CdSeO3 (P21/c): calculated and measured properties

Volume
- calculated, DFT-r2SCAN: 15.79 Å³/atom
- measured: 15.42 Å³/atom (298 K, diffraction)